First-principles data

| Crystal | Symmetry | System | Functional | Remark | Theoretical smallest direct gap [eV] | experimental value |
|---|---|---|---|---|---|---|
| monoclinic Se₃Cl₂ | P2₁/c | +1.2% uniaxial strain along [100] | HSE06@PBE | - | 2.399 | - |
| cubic perovskite calcium stannate | Pm3̄m | at 1.5 GPa | RPBE | - | 3.006 | - |
| rutile GeO2 | P42/mnm | +1.6% uniaxial strain along [100], other dimensions held | GW (G₀W₀@PBEsol) | - | 3.452 | unstrained GeO2 (rutile, P42/mnm): band gap 4.6 eV |
| hexagonal ordered W₀.₅Mo₀.₅Se₂ | P6̄m2 | +2.4% shear strain between [1-100] and [11-20] | GW (G₀W₀@PBEsol) | - | 1.766 | unstrained W0.5Mo0.5Se2 (alloy, P63/mmc): smallest direct gap 1.6 eV (80 K, reflectance) |
| trigonal ordered BiTe₀.₅Se₀.₅ | P3m1 | -1.5% uniaxial strain along [1-100] | GW (G₀W₀@PBE) | doubtful: the step to a band edge, which was taken from another method's bands, may not hold here | 0.360 | - |
| 2H-silicon carbide | P6₃mc | +2.4% uniaxial strain along [1-100], other dimensions held | HSE06@PBE | - | 4.856 | unstrained SiC (3C, F-43m): smallest direct gap 6.0 eV (298 K) |
| tetragonal strontium bismuth niobium oxide Sr₂BiNbO₆ | I4/m | on the lattice of Ba2BiNbO6 | HSE06@PBE | - | 3.595 | - |
| orthorhombic rubidium silver antimonide Rb₂AgSb | Cmcm | +1.6% biaxial strain in the (100) plane | GGA-PBEsol | - | 1.220 | - |
| Sc3InN4 | Cmmm | - | GW (G₀W₀@PBE) | - | 1.706 | - |
| w-boron arsenide | - | -2% biaxial strain in the (0001) plane | WC | - | 2.643 | unstrained BAs (zinc blende, F-43m): smallest direct gap 4.12 eV (300 K, spectroscopic ellipsometry) |
| tetragonal ordered Sc₀.₂₅Ga₀.₅Al₀.₂₅N | P4̄2m | at 4 GPa | GW (G₀W₀@PBE) | - | 4.184 | - |
| monoclinic ordered Sn₀.₇₅Ge₀.₂₅O | Cm | at 1 GPa | rVV10 | - | 1.622 | - |